At the r2SCAN+D3(BJ) level, ZrTiSnSe6 (P3m1) (remark: without LO-TO splitting) shows an ω_max(Γ) of 275 1/cm.

According to r²SCAN, Zr5Mo (C2/m) (+2.4% biaxial strain in the (001) plane, other dimensions held) (remark: without LO-TO splitting) has an ω_max(Γ) of 185 1/cm.

According to r²SCAN, Ga₂O₃ (P6₃/mmc, #194) (remark: without LO-TO splitting) has an ω_max(Γ) of 717 1/cm. Measurements on Ga2O3 (beta, monoclinic, C2/m) find a highest zone-centre phonon of 767.3 cm⁻¹ (293 K, polarized micro-Raman).

At the HISS level, Ta₂Si (P-3m1, #164) ((10-10)-plane biaxial strain: -3%) (remark: without LO-TO splitting) shows an ω_max(Γ) of 464 1/cm.

According to HSE06, HfTi2N2 (Immm) (at 7.5 GPa) (remark: without LO-TO splitting) has an ω_max(Γ) of 663 1/cm.

According to r²SCAN, SrSiN₂ (I-42d, #122) (remark: without LO-TO splitting) has an ω_max(Γ) of 943 1/cm.

At the PBEsol level, AuAs (Imma) (remark: without LO-TO splitting) shows an ω_max(Γ) of 250 1/cm.

At the HSE06 level, Sr₂PtCu (R3m, #160) (at the lattice parameters of Sr₂NiCu) (remark: without LO-TO splitting) shows an ω_max(Γ) of 227 1/cm.